{"formula": "Ba3SrTa2O9", "sg": "P-3m1", "case": "-3% biaxial strain in the (0001) plane", "xc": "LDA", "calculated band gap [eV]": 3.28}
{"formula": "AlFe₂O₉Sc₃", "sg": "Cmmm, orthorhombic", "xc": "PBEsol", "volume [Å³/atom]": 9.6}
{"formula": "Ba2AlTaO6", "sg": "P4/mmm", "xc": "AM05", "formation energy [eV/atom]": -3.17}
{"formula": "MnMgCl2Br2", "sg": "C2/m", "xc": "r2SCAN0", "net magnetic moment [μB/atom]": 0.83}
{"formula": "Al₂SeTe", "sg": "R3m, rhombohedral", "xc": "LDA", "mean electron effective mass [m_e]": 0.36}
{"formula": "Si₄TaW", "sg": "C2/m, monoclinic", "case": "+2.4% equibiaxial strain in (010)", "xc": "r²SCAN", "density of states within about 0.2 eV of the Fermi level [states/eV per atom]": 0.258}
{"formula": "GeTe", "case": "sheet", "xc": "HSE06@PBE", "calculated smallest direct gap [eV]": 1.028}
{"formula": "HfN₂OSi", "sg": "Cm, monoclinic", "xc": "PBEsol", "mean electron effective mass [m_e]": 0.99}
{"formula": "FeO₄Ta", "sg": "P2₁/c, monoclinic", "case": "+2.4% [100] uniaxial strain, lateral dimensions fixed", "xc": "PBE", "mean distance to the nearest neighbour [Å]": 2.002, "shortest distance from Fe to its first shell of neighbours [Å]": 2.030, "longest distance from Fe to its first shell of neighbours [Å]": 2.100}
{"formula": "GeMoSi", "sg": "I4mm, tetragonal", "case": "+3% equibiaxial strain in (001)", "xc": "PET-OMAD-S (machine-learned potential)", "volume [Å³/atom]": 14.7}
{"formula": "C40 CrSi2", "sg": "P6222", "xc": "optB88-vdW", "remark": "without LO-TO splitting", "highest zone-center phonon frequency [cm-1]": 452, "experiment": "highest zone-centre phonon 456 cm⁻¹ (the highest Raman-active mode, at 295 K, by Raman spectroscopy, on a single crystal)"}
{"formula": "Fe₃Sn", "sg": "P6₃/mmc, hexagonal", "case": "ferromagnetic", "xc": "r²SCAN", "net magnetic moment [μB/atom]": 1.89, "experiment": "Fe3Sn (P63/mmc): net moment 1.7 μB/atom (at 2 K, by SQUID magnetometry, on a single crystal)"}
{"formula": "Ge₂SiSn", "sg": "P4̄m2, tetragonal", "case": "+1.2% axial strain in the [001] direction", "xc": "GFN1-xTB (tight binding)", "energy relative to the unstrained cell [meV/atom]": 0.653, "uniaxial stress, positive in tension [GPa]": 0.703}
{"formula": "HgAl2S4", "sg": "I-4", "case": "at 2 GPa", "xc": "optB88-vdW", "calculated band gap [eV]": 2.27}
{"formula": "VTiTaC3", "sg": "I4mm", "case": "+0.8% biaxial strain in the (001) plane", "xc": "PBEsol", "strain normal to the (001) plane [%]": -0.305}
{"formula": "CoCu₃", "sg": "P4/mmm, tetragonal", "xc": "PBE", "density of states within about 0.2 eV of the Fermi level [states/eV per atom]": 0.714, "mean Fermi velocity [10⁵ m/s]": 3.774, "spin polarisation near the Fermi level [%]": -56.54, "largest spin moment on one atom [μB]": 1.657}
{"formula": "GeS₈Sn₃", "case": "2D sheet, uniaxial strain of +3% parallel to the shortest primitive vector", "xc": "PW91", "hole mass (harmonic mean over directions) [m_e]": 0.579}
{"formula": "InSbNi2O6", "sg": "R3", "case": "+2% biaxial strain in the (0001) plane, other dimensions held", "xc": "PW91+U", "largest spin moment on one atom [μB]": 1.727, "experiment": "InSbNi2O6 (R3): ordered moment 1.89 μB (for Ni, at 1.7 K, by neutron diffraction, on a powder)"}
{"formula": "Cs₂LaO₈Ta₂", "sg": "P4/mmm, tetragonal", "case": "+1.6% axial strain in the [100] direction", "xc": "PBE", "remark": "doubtful: the average over energy may be far from the value at the Fermi level itself, and can even change the other way", "density of states within about 0.4 eV of the Fermi level [states/eV per atom]": 0.380}
{"formula": "Ge₃PbSi₂", "sg": "C222, orthorhombic", "case": "+3% equibiaxial strain in (010)", "xc": "PBE", "lattice constant a [Å]": 6.013, "lattice constant b [Å]": 17.10, "lattice constant c [Å]": 6.067, "density [g/cm³]": 5.123, "mean distance to the nearest neighbour [Å]": 2.525, "shortest distance from Pb to its first shell of neighbours [Å]": 2.724}
{"formula": "GePb₅Si₂", "sg": "Cm, monoclinic", "xc": "revPBE+D3(BJ)", "calculated band gap [eV]": 0.00}
{"formula": "S₂ScTl", "sg": "P6₃/mmc, hexagonal", "case": "(0001)-plane biaxial strain: +2%, cell clamped out of plane", "xc": "HSE06", "calculated band gap [eV]": 1.45, "experiment": "unstrained S2ScTl (P63/mmc): band gap 1.51 eV (optical)"}
{"formula": "CuIr", "sg": "Pm3̄m, cubic", "xc": "PBEsol", "mean Fermi velocity [10⁵ m/s]": 3.293, "spin polarisation near the Fermi level [%]": -2.31, "shear modulus (Hill average) [GPa]": 60.55, "Young's modulus (Hill average) [GPa]": 169.0, "energy relative to the CuPt type structure [meV/atom]": 205.6, "Poisson's ratio (Hill average)": 0.396}
{"formula": "CaO₁₂PbSb₄", "sg": "P3̄1m, trigonal", "xc": "r²SCAN", "remark": "doubtful", "hole mass (harmonic mean over directions) [m_e]": 3.158}